1. Cl1 F1 Sn1 (space group P4/nmm): DFT (LDA) theoretical smallest direct gap 2.631 eV
2. InGaAl2P4 (space group Pm), Pm order with 46% unlike pairs: DFT-PBEsol lattice constant a 6.445 Å, lattice constant b 3.917 Å, lattice constant c 6.813 Å, density 3.499 g/cm³, mean distance to the nearest neighbour 2.378 Å
3. Cd3 Hg3 S5 Se1 (space group P3m1): Stillinger-Weber (force field) shear modulus (Hill average) 30.35 GPa, Young's modulus (Hill average) 78.42 GPa, elastic constant C11 106.2 GPa, elastic constant C12 43.25 GPa, elastic constant C13 39.14 GPa, elastic constant C33 110.1 GPa
4. Mo1 S2, freestanding sheet, same cell size and shape as VS2: revPBE theoretical band gap 0.00 eV
5. Al4 As2 Ga3 P5 (space group R3m): PET-OMAD-S (machine-learned potential) shear modulus (Hill average) 41.90 GPa, Young's modulus (Hill average) 106.4 GPa, elastic constant C11 141.5 GPa, elastic constant C12 49.72 GPa, elastic constant C13 39.88 GPa, elastic constant C33 150.6 GPa
6. La1 Lu1 O6 Y2 (space group P3m1), uniaxial strain ε = +1.5% along [0001]: DFT-PBE lattice constant a 3.704 Å, lattice constant c 12.03 Å, density 6.826 g/cm³, mean distance to the nearest neighbour 2.303 Å, shortest distance from La to its first shell of neighbours 2.286 Å, longest distance from La to its first shell of neighbours 2.667 Å
7. Ag3 K2 Na3 Se4 (space group Cm): DFT-PBE lattice constant a 17.63 Å, lattice constant b 4.639 Å, lattice constant c 9.802 Å, density 3.756 g/cm³, mean distance to the nearest neighbour 2.774 Å, β of the conventional cell 119.8 °
8. C15 NbCr2 (space group Fd-3m), +2% (001) biaxial strain: DFT-PBE volume 14.1 Å³ per atom; vs observed: unstrained NbCr2 (Fd-3m): volume 14.13 Å³/atom (diffraction)
9. Ti4C3 (space group R3m), +2% uniaxial strain along [0001]: GFN1-xTB (tight binding) energy relative to the unstrained cell 4.127 meV/atom, uniaxial stress, positive in tension 5.842 GPa
10. Cu2 S4 Ti1 Zn1 (space group Pmn2_1): DFT-PBE (remark: doubtful) electron effective mass 1.79 electron masses
11. Ga6 La1 Pd1 (space group P4/mmm): DFT-r2SCAN theoretical band gap 0.00 eV
12. As5 Ga8 P3 (space group P2): HSE06@PBE theoretical smallest direct gap 1.758 eV
13. Hf1 O8 Si1 Zr2 (space group Cm), same cell size and shape as HfZr2TiO8: SCAN (remark: doubtful) electron effective mass 2.44 electron masses
14. C2 Nb1 Ti1 (space group R-3m): DFT-PBEsol density of states within about 0.2 eV of the Fermi level 0.314 states/eV per atom, mean Fermi velocity 6.216 10⁵ m/s
15. Ag3 Br1 S1 (space group Fmm2): optB88-vdW (remark: doubtful: it includes the strain energy of another functional's geometry) formation energy -0.25 eV per atom
16. La3 N1 Y1 (space group Pm-3m): DFT-PBEsol bulk modulus 56 GPa